Simulation summary

formula	space group	system	method	result	expt.
Ga₂AlN₃	No. 186	strained +3.38% in shear between [0001] and [112̄0]	RPBE	calculated band gap 2.59 eV	Ga2AlN3 (alloy, P63mc): band gap 4.09 eV (film, photoluminescence peak)
NaLiSO	P3m1	-	revTPSS	calculated band gap 0.42 eV	-
Zr₅CN₄	No. 166	at 6 gigapascals	PET-MAD-S 1.6 (machine-learned potential)	volume 12.0 Å³/atom	-
Rb₄ZnHgCl₈	No. 6	-	PBEsol	volume 31.8 Å³/atom	-
Hf₂Pd	No. 139	-	PET-OMat-S (machine-learned potential)	bulk modulus 130 GPa	-
Ge₂Sb₂S₅	No. 8	-	r2SCAN	energy of formation -0.20 eV/atom	-
zinc-blende HgSe	-	+2.4% biaxial (111) strain at constant perpendicular cell length	r2SCAN	mean distance to the nearest neighbour 2.712 Å; shortest distance from Hg to its first shell of neighbours 2.712 Å; longest distance from Hg to its first shell of neighbours 2.724 Å	-
wurtzite ZnS	No. 186	biaxially strained by +2% in the (0001) plane	PBE	lowest optical phonon at the zone centre (negative if imaginary) 68.16 cm⁻¹; mean electronic relative permittivity 5.941	unstrained ZnS (F-43m): electronic permittivity 5.13
rock-salt AgCl	No. 225	biaxially strained by -0.5% in the (001) plane	LDA	density 6.225 g/cm³; mean distance to the nearest neighbour 2.664 Å; shortest distance from Cl to its first shell of neighbours 2.664 Å; longest distance from Cl to its first shell of neighbours 2.693 Å; strain normal to the (001) plane 0.605 %	unstrained AgCl (rock salt, Fm-3m): density 5.589 g/cm³ (293 K, X-ray)
HfGeSi₂O₈	No. 6	-	SevenNet-0 (machine-learned potential)	lowest optical phonon at the zone centre (negative if imaginary) 111.4 cm⁻¹	-
Al₂AsP	No. 156	-	GW (G₀W₀@PBE)	calculated band gap 2.37 eV	-
IrPdGe₂	No. 4	-	WC	density of states within about 0.2 eV of the Fermi level 0.578 states/eV per atom	-
Ni₂GeSi	No. 31	biaxially strained by +2% in the (010) plane	PW91	density of states within about 0.2 eV of the Fermi level 0.293 states/eV per atom	-
PtPdNi2Ge4	Pm	-2.4% uniaxial strain along [010]	PBEsol	longest distance from Pt to its first shell of neighbours 2.932 Å; mean transverse strain 0.969 %	-
Mg₂AsO₅	No. 58	[010] axis strained uniaxially by -2%	SevenNet-0 (machine-learned potential)	volume 13.6 Å³/atom	-
WRe₇	No. 47	uniaxial strain ∥ [100]: +3%, transverse dimensions constant	EAM (force field)	energy relative to the unstrained cell 23.34 meV/atom; uniaxial stress, positive in tension 16.42 GPa	-